Crystal & Space group & Case & Theory & Remark & Result & observed \\
\hline
yttrium tetraboride (100) surface & P4/mbm & 14.2 Å slab & DFT (PBE) & - & surface formation energy 2.49 J m⁻² & - \\
Lu6ZnSnC2 & P4/mmm & B substituting for C, 1 in 6 & DFT (PBEsol) & - & cell parameter a 4.700 angstrom; unit cell dimension c 9.447 angstrom; doped-site bond distance d_avg, averaged over the 6 nearest neighbours 2.387 angstrom; relative change in volume per atom 1.394 % & - \\
YAgSi (10-10) surface & P-62m & 18.0 Å slab & DFT (PBEsol) & - & surface formation energy 1.68 J m⁻² & - \\
TaWMo & I4mm & (100) surface, 4.8 Å film & SevenNet-0 (machine-learned potential) & - & surface formation energy 3.49 J m⁻² & - \\
CaHgSb (10-10) surface & P-62m & 20.7 Å slab & PBE+D3 & doubtful & DOS within ~0.2 eV of EF 0.268 states/eV per atom & - \\
In2BAs3 (11-20) surface & P3m1 & 6.1 Å slab & DFT (PBE) & - & average nearest-neighbor distance 2.324 angstrom; distance between the top and bottom atomic planes of the slab 5.044 angstrom; smallest interatomic separation 1.760 angstrom & - \\
Ba2AgSb & Fm-3m & - & DFT (PBE) & - & computed band gap 0.26 eV & - \\
La2ScAlO6 (11-20) surface & R-3 & 5.6 Å slab & DFT (PBE) & - & surface formation energy 0.93 J m⁻² & - \\
ordered MoSi0.5Ge0.5 & - & (100)-cut slab, thickness of about 10 Å, with substitution of the outermost Mo by W & DFT (PBE) & - & computed band gap 0.00 eV & - \\
cubic perovskite BZO & - & - & DFT (PBEsol) & - & cell parameter a 4.185 angstrom; ρ 6.266 g/cm^3; average nearest-neighbor distance 2.266 angstrom; mean bond length at the Zr site for 6-fold coordination 2.092 angstrom & a = 4.192 Å (cubic perovskite, powder, 300 K, X-ray diffraction), density 6.26 g/cm³ (cubic, theoretical density) \\
CdBiO2Cl & - & sheet & RPBE+D3 & - & electron affinity (EA) 3.23 eV & - \\
Si3CGe2 (11-20) surface & P3m1 & 7.3 Å slab & DFT (PBE) & doubtful: it includes the strain energy of another functional's geometry & surface formation energy 0.57 J m⁻² & - \\
AlIn2GaO6 & R3 & - & DFT (PBEsol) & - & conduction-band effective mass 0.22 m0 & - \\
nickel monoaluminide (11-20) surface & R-3m & 4.1 Å slab & DFT (r2SCAN) & - & work function Φ 4.38 eV & NiAl (Pm-3m): work function 4.8 eV (single crystal, (110) face) \\
alpha-lanthanum dicarbide (110) surface & - & 11.2 Å slab & DFT (r2SCAN) & doubtful: it includes the strain energy of another functional's geometry & surface formation energy 0.66 J m⁻² & - \\
In2Al3P2As3 (11-20) surface & R3m & 6.1 Å slab & DFT-LDA & - & average nearest-neighbor distance 2.424 angstrom; distance between the top and bottom atomic planes of the slab 4.846 angstrom; smallest interatomic separation 2.308 angstrom & - \\
hexagonal pentatantalum trisilicide & P6_3/mcm & substitutional Mo on the Ta site (8-fold site), site fraction 1/20 & PET-OMat-S (machine-learned potential) & - & substitutional energy 0.12 eV & - \\
AuCu2Sn (100) surface & Ama2 & 4.3 Å slab & PBE+rVV10L & doubtful: it includes the strain energy of another functional's geometry & surface formation energy 0.98 J m⁻² & - \\
BeBr2 & Ibam & neutral Be vacancy, 30-atom cell & rev-vdW-DF2 & - & net magnetic moment of the simulation cell (spin only) 2.003 Bohr magnetons; largest on-site spin moment 0.390 Bohr magnetons & - \\
B2 ScAl & Pm-3m & (110) surface, 21.3 Å film & DFT (PBEsol) & - & work function Φ 3.74 eV & - \\
Ta2O5 & Cmmm & N substituting for O (site 3 of 3), under +0.8% of biaxial strain in the (001) plane, 10% N & B3LYP+D3(BJ)-ATM & - & computed energy gap between occupied and unoccupied states 2.822 eV; net magnetic moment of the simulation cell (spin only) 1 Bohr magnetons; largest on-site spin moment 0.579 Bohr magnetons & - \\
ordered W0.5Mo0.5S2 & - & freestanding sheet & HSEsol & - & ionisation energy 6.30 eV & - \\
ScVTe10 & Amm2 & - & PBE+D3(BJ) & - & heat of formation -0.28 eV atom⁻¹ & - \\
TaSiC2 & P3m1 & - & DFT (PBEsol) & - & wavenumber of the lowest-lying optical phonon at the Brillouin zone centre (negative if imaginary) 58.02 cm^-1 & - \\